First-principles data

SevenNet-0 (machine-learned potential) run on strontium metaniobate (SrNb2O6) (P-31m, No. 162) finished: C44 = 30.66 GPa, isotropic Poisson ratio (VRH) = 0.323, polycrystalline longitudinal sound velocity = 5.372 km s⁻¹, aggregate shear-wave velocity VS = 2.749 km s⁻¹, ΘD (elastic) = 372.3 K
HSE06 hybrid DFT run on YGaI2Cl2 (P-1, No. 2), (001)-plane biaxial strain: +1% (remark: doubtful) finished: hole effective mass (harmonic mean over directions) = 0.796 m0
WC run on Cd2SnZn2Te5 (Cc, No. 9) (remark: doubtful: it includes the strain energy of another functional's geometry) finished: ΔHf = -0.21 eV/atom
MS-PBEl run on CdMg3O4 (R-3m) (remark: doubtful: it includes the strain energy of another functional's geometry) finished: ΔHf = -2.21 eV/atom
r2SCAN meta-GGA run on BaCu2Ga (R-3m, No. 166) finished: calculated band gap Eg = 0.00 eV
rVV10 run on Hf4C2TeSe (P-6m2, No. 187) finished: calculated band gap Eg = 0.00 eV
DFT (PBEsol) run on lanthanum antimonide (LaSb) (P63/mmc, No. 194) finished: ΔHf = -1.09 eV/atom [measured: LaSb (NaCl type, Fm-3m): formation enthalpy -70.8 kcal/mol]
HSE06 hybrid DFT run on YHfN2 (R-3m, No. 166) (remark: doubtful: it includes the strain energy of another functional's geometry) finished: ΔHf = -1.94 eV/atom
DFT-LDA run on LaHg2Zn (Fm-3m, No. 225) finished: atomic volume = 22.6 Å³ per atom
HSE06 hybrid DFT run on InGaS3 (P61, No. 169), uniaxial strain ∥ [0001]: -3% finished: unit cell dimension a = 6.851 angstrom, c = 17.59 angstrom, ρ = 3.912 g/cc, mean nearest-neighbour (NN) spacing = 2.313 angstrom, d_min(Ga–first shell) = 2.254 angstrom, longest Ga bond length in the first coordination shell = 2.302 angstrom [measured: unstrained InGaS3 (hexagonal, P65): a = 6.6, c = 17.9 Å (single crystal, 100 K, single-crystal X-ray diffraction)]
r2SCAN meta-GGA run on Na2SrSe2 (P-3m1, No. 164), (11-20)-plane biaxial strain: -2% finished: atomic volume = 27.0 Å³ per atom
MACE-MPA-0 (machine-learned potential) run on K7AgO4 (Imm2, No. 44) finished: min. optical phonon freq. at Γ (imag. as negative) = -63.36 cm^-1
r2SCAN meta-GGA run on CaCrBr6 (R-3) finished: incompressibility = 25 GPa
r²SCAN+rVV10 run on Cu2Cr3VS8 (R-3m, No. 166) finished: magnetization M = 0.66 μ_B/atom
HSE06 hybrid DFT run on Sc3PtCu2Al3 (P-62m, No. 189) finished: calculated band gap Eg = 0.00 eV
TPSS run on Nb3W4Mo (P4/mmm, No. 123), uniaxial strain ∥ [110]: -3% finished: power reflection coefficient at 589 nm = 58.92 %, extinction coefficient at 589 nm = 3.720, optical constant n at 193 nm = 1.006, extinction coefficient at 193 nm = 3.182
HSE06 hybrid DFT run on Na2Ba2UO2S4 (P-1, No. 2), +4.5% biaxial strain parallel to (001), zero out-of-plane strain finished: calculated band gap Eg = 2.62 eV
TM run on BaBiO3 (Pm-3m) finished: atomic volume = 16.8 Å³ per atom [measured: BaBiO3 (C2/m): volume 16.35 Å³/atom (diffraction)]
DFT-LDA run on FeIr6Cu (P4/mmm, No. 123) finished: mean density of states in a window of roughly ±0.2 eV centred on EF = 1.169 states/eV per atom, maximum spin magnetic moment on a single atom = 0.000 Bohr magnetons
r2SCAN meta-GGA run on ordered NiBr0.5Cl1.5 (P-1, No. 2), P-1 site ordering, fraction of unlike pairs = 50% (remark: doubtful: it includes the strain energy of another functional's geometry) finished: ΔHf = -0.65 eV/atom
DFT-LDA run on α-krypton difluoride (I4/mmm, No. 139), P = 4 GPa finished: min. optical phonon freq. at Γ (imag. as negative) = 201.5 cm^-1
HSE06 hybrid DFT run on In3Ga3P2As4 (P3m1, No. 156), (11-20)-plane biaxial strain: +0.8% finished: calculated minimum direct band gap = 0.717 eV
PET-OMat-S (machine-learned potential) run on Fe3Pd2Pt4Ni3 (P2/m, No. 10) finished: min. optical phonon freq. at Γ (imag. as negative) = 71.03 cm^-1
HISS run on Ti2Ir2CoCuAl2 (P-4m2, No. 115), parallel spin alignment finished: magnetization M = 0.15 μ_B/atom
LDA (VWN) run on Y3Ir (Cmcm, No. 63), P = 8 GPa finished: mean density of states in a window of roughly ±0.2 eV centred on EF = 1.072 states/eV per atom
rev-vdW-DF2 run on WTiS4 (P-6m2) finished: C33 = 52.61 GPa, C44 = 10.41 GPa, isotropic Poisson ratio (VRH) = 0.260
DFT (PBEsol) run on Pt2Mo-type VNi2 (Immm, No. 71), (001)-plane biaxial strain: +3.6% finished: mean density of states in a window of roughly ±0.2 eV centred on EF = 0.959 states/eV per atom, average Fermi velocity = 3.211 10⁵ m/s, strain energy = 37.34 meV per atom, ⟨σ∥⟩ (tension positive) = 14.15 GPa
PET-MAD-S 1.6 (machine-learned potential) run on In3Al2B2N7 (I4mm, No. 107) finished: atomic volume = 10.4 Å³ per atom
vdW-DF-C09 run on HfMgTi2P2 (I4mm) finished: ΔHf = -0.87 eV/atom
rVV10 run on Ta2SnTe6 (C2/m, No. 12) finished: atomic volume = 30.2 Å³ per atom
DFT-LDA run on silver(II) fluoride (AgF2) (Cmce, No. 64), (010)-plane biaxial strain: +0.5% finished: calculated band gap Eg = 0.00 eV [measured: unstrained AgF2 (alpha-AgF2, Pbca): band gap 2.2 eV (ceramic, spectroscopic ellipsometry)]
PET-OMat-S (machine-learned potential) run on tetragonal yttrium oxyfluoride, with the lattice vectors of PuOF finished: min. optical phonon freq. at Γ (imag. as negative) = -36.95 cm^-1